Ir8Cu (space group I4/mmm, tetragonal)
functional: AM05
density of states within about 0.2 eV of the Fermi level: 1.138 states/eV per atom

C3H6O (space group P21/c)
functional: r2SCAN+D3(BJ)
volume: 8.2 Å³/atom
observed: volume 8.99 Å³/atom (240 K, diffraction)

Fe3CoPdCu (space group P3m1, trigonal)
functional: r2SCAN
volume: 12.3 Å³/atom

Zr2V2SSe7 (space group P3m1, trigonal)
functional: HSE06+D3(BJ)
net magnetic moment: 0.17 μB/atom